formula	symmetry	functional	remark	heat of formation [eV per atom]	expt.
Ir2Nb3Zr3	No. 25	r²SCAN+D3(BJ)-ATM+SOC	-	-0.48	-
ZrNiAl-type AlPdGd	-	MACE-MPA-0 (machine-learned potential)	-	-0.85	-
CSn4	No. 141	vdW-DF3-opt2	doubtful: it includes the strain energy of another functional's geometry	0.62	-
In5As2Sb3	Imm2	r²SCAN+D4	doubtful: it includes the strain energy of another functional's geometry	-0.27	-
AlCu2Nb	No. 123	r²SCAN	-	-0.14	-
MnS2	No. 227	MACE-MPA-0 (machine-learned potential)	-	-0.56	MnS2 (Pa-3): formation enthalpy = -210 kJ/mol, or -0.72 eV/atom (298 K, thermochemical tables)
Ta6NbZr3Si8	No. 1	GGA-PBEsol	-	-0.82	-
NaLi2MoF6	R-3	BLYP	doubtful: it includes the strain energy of another functional's geometry	-2.76	-
Mg6S2Se3Te	No. 6	GGA-PBEsol	-	-1.19	-
VTlF8	No. 38	r²SCAN	-	-2.51	-
Hf3Ca4O10	No. 139	AM05	doubtful: it includes the strain energy of another functional's geometry	-3.29	-
Ag3Ni2Y3	No. 189	OFR2	doubtful: it includes the strain energy of another functional's geometry	-0.34	-